Simulation summary

Experimentally, TaS2 (P63/mmc) has a volume of 19.18 Å³/atom (diffraction). Within PBE+D3(BJ), 2H-TaS₂ [P6₃/mmc] is found to have a cell volume per atom of 18 Å³/atom. Within SevenNet-l3i5 (machine-learned potential), Zr3Si5C8 [P3m1] (+2% uniaxial strain along [0001]) is found to have a cell volume per atom of 13 Å³/atom. BeCd₂ZnSe₄ [Pm] (+0.75% biaxial strain parallel to (100)) was studied in DFT (PBE), where its maximum first-shell bond length around cadmium equals 2.654 Å and its lattice strain perpendicular to the (100) planes equals -0.449 %. MnFeCo₃Pd₃ [Pmmm] (shear strain of +1.5% between the [100] and [001] directions) was studied in DFT (LDA), where its avg. NN distance rNN equals 2.504 Å, its shortest Pd–X distance (X in the first shell) equals 2.503 Å and its maximum first-shell bond length around palladium equals 2.659 Å.